Simulation summary

crystal  space group  functional  remark  result  experiment
ordered Cd₀.₂₅Zn₀.₇₅Se  #160  TASK  -  theoretical energy gap 2.3 eV  Cd0.25Zn0.75Se (alloy, F-43m): band gap 2.46 eV (film, 15 K, photoluminescence)
Cs3Li3Sb2  R-3m  WC  -  heat of formation -0.6 eV/atom  -
Mg₃AsBr₃  #6  r²SCAN+D3(BJ)  doubtful  harmonic average of the effective mass of holes over crystal directions 0.562 m_e  -
Sc₃AgAs₂Se₂  #115  PBEsol  -  harmonic average of the effective mass of holes over crystal directions 0.916 m_e; shear modulus (VRH average) 6.31 GPa; Hill-averaged Young's modulus 18.25 GPa; elastic constant C11 72.43 GPa; elastic constant C12 52.91 GPa  -